Simulation summary

* TaIrSi₂ [Pmn2₁], +3% biaxial strain parallel to (001), zero out-of-plane strain: PET-OMat-S (machine-learned potential) E(ε) − E(0) 34.73 meV atom⁻¹, average in-plane stress (tensile positive) 11.81 GPa
* cotunnite-type ZrO2 [Pnma]: GGA-PBE cell volume per atom 10 A^3/atom; vs experiment: ZrO2 (P21/c): volume = 11.72 Å³/atom (diffraction)
* ordered PbZr₀.₅Ti₀.₅O₃ [I4/m]: GGA-PBE unit-cell edge length a 5.727 Å, length of lattice vector c 8.199 Å, volumetric mass density 8.021 g/cm³, ⟨dNN⟩ 2.137 Å
* NbW₃O₈ [C222]: GGA-PBEsol E_form -2.1 eV atom⁻¹